Calculated properties

| compound | space group | system | method | remark | result | observed |
|---|---|---|---|---|---|---|
| filled skutterudite CeFe4P12 | - | - | r²SCAN+rVV10 | - | ΔH_f -0.63 eV atom⁻¹ | - |
| lutetium nickel borocarbide | I4/mmm | - | AM05 | - | longitudinal wave velocity v_l 5.96 km/s; transverse sound velocity v_t 3.00 km/s; Debye temperature 454 K | Debye temperature 360 K (calorimetric, specific heat) |
| LiCuVO4 | Imma | - | HSE06+D3 | - | cell volume per atom 9.8 Å³ per atom | volume 10.29 Å³/atom (diffraction) |
| Li2Mo2O5(SeO3)2 | Pmn21 | - | RPBE | - | cell volume per atom 14.8 Å³ per atom | - |
| chalcopyrite copper gallium sulfide | - | - | vdW-DF2 | - | bulk modulus 59 GPa | bulk modulus 94 GPa (chalcopyrite) |
| L21 Ru2MnGa | - | - | PBE | - | spin magnetic moment of Mn 2.56 μ_B | - |
| defect chalcopyrite mercury thiogallate | - | - | r²SCANh | - | cell parameter a 5.579 Å; lattice parameter c 10.255 Å | a = 5.507, c = 10.23 Å (defect chalcopyrite, 298 K) |
| chalcopyrite zinc germanium arsenide | - | on the r2SCAN structure | DD-r²SCANH with spin-orbit coupling | - | calculated min. direct gap 0.87 eV | band gap 1.15 eV (chalcopyrite, 300 K) |
| 2H-tin disulfide | - | - | r²SCANh | - | static dielectric constant κ 11.9 | static permittivity 17.8 (in the basal plane) |
| TiAu2 | I4/mmm | - | vdW-DF3-opt2 | - | spin magnetic moment of Ti 0.40 μ_B | - |
| C15 HoIr2 | - | - | PBE | - | cell parameter a 7.558 Å | a = 7.49 Å (C15 Cu2Mg type) |
| perovskite potassium copper fluoride | I4/mcm | - | MS2 | - | spin magnetic moment of Cu 0.74 μ_B | ordered moment 0.54 μB (tetragonal polytype, I4/mcm, for Cu) |
| chalcopyrite TlCuSe2 | - | on the r2SCAN structure | HISS | - | calculated VBM–CBM gap 0.00 eV | - |
| α-TeO2 | P41212 | on the r2SCAN structure | HSE06 with spin-orbit coupling | - | calculated min. direct gap 4.11 eV | smallest direct gap 3.79 eV (alpha-TeO2 (paratellurite), powder, diffuse reflectance spectroscopy) |
| perovskite neodymium scandate | - | - | LDA | 4f levels left out | calculated VBM–CBM gap 4.37 eV | NdScO3 (Pnma): optical gap 5.52 eV (extrapolated as a direct edge, at an unstated temperature, by spectroscopic ellipsometry, on a film) |
| hcp hafnium | P63/mmc | - | PBE | - | bulk modulus 107 GPa | bulk modulus 109 GPa (hcp, polycrystal, 298 K) |